First-principles data

compound, space group, case, experiment, method, result
Ba2AlSiP, P21/m, -, -, PET-OMat-S (machine-learned potential), minimum optical phonon frequency ω_min at the Γ point (imaginary modes negative) 51.11 cm⁻¹
In1 Ru1 Sc1 Ti1, "P4mm, #99", -, -, SCAN, ΔH_f -0.7 eV per atom
ordered Si0.2Ge0.8, "R-3m, #166", (11-20) plane strained biaxially by -1%, -, GGA-PBEsol, E_strain 2.558 meV per atom; average of the two in-plane principal stresses (tension taken as positive) -1.734 GPa
Y4Co4Ga, C2/m, -, -, SevenNet-0 (machine-learned potential), ΔH_f -0.3 eV per atom
2H-SiC, "P63mc, #186", initialized in the wurtzite phase, "electronic permittivity = 6.51 (in the basal plane, long-wavelength limit of Cauchy fit to measured indices), refractive index = 2.6686 (2H, at 500 nm); SiC (hexagonal (synthetic moissanite), P63mc): size of the birefringence = 0.043 (single crystal, at 589 nm)", r²SCAN, "minimum optical phonon frequency ω_min at the Γ point (imaginary modes negative) 270.7 cm⁻¹; relative permittivity ε_r (electronic contribution, averaged over directions) 6.586; directionally averaged long-wavelength refractive index 2.566; optical anisotropy Δn (n_e − n_o) 0.066"
BaVS3, Pm-3m, -, -, r²SCAN, ΔH_f -1.5 eV per atom
Al5 Y4 Zn1, "Amm2, #38", +1% uniaxial deformation along [100], -, HSE, density of states within about 0.2 eV of the Fermi energy 0.611 states/eV per atom; E_strain 0.872 meV per atom; σ_uniaxial (tensile > 0) 1.286 GPa
Fe3Pt4In, Pmmm, -, -, GGA-PBEsol, density 15.34 g/cm³; average nearest-neighbor distance 2.645 Å; lattice parameter a 3.793 Å; cell parameter along the b axis 3.899 Å; length of lattice vector c 7.779 Å; mean distance between the indium site and the 12 closest atoms 2.793 Å
Cs1 Ge2 K1 P2, "P3m1, #156", -, -, PET-OMat-S (machine-learned potential), G_VRH 20.74 GPa; aggregate Young's modulus Y (VRH) 51.13 GPa; elastic constant C11 61.22 GPa; elastic constant C12 20.81 GPa; elastic constant C13 15.70 GPa; elastic constant C33 60.37 GPa
TiNi5Cu2, I4/mmm, -, -, HSE, calculated VBM–CBM gap 0.0 eV
Hf2 Li1 N3, "P-3m1, #164", -, -, GGA-PBEsol, minimum optical phonon frequency ω_min at the Γ point (imaginary modes negative) 71.34 cm⁻¹
LaInO3, Pm-3m, -, -, GGA-PBEsol, calculated VBM–CBM gap 1.9 eV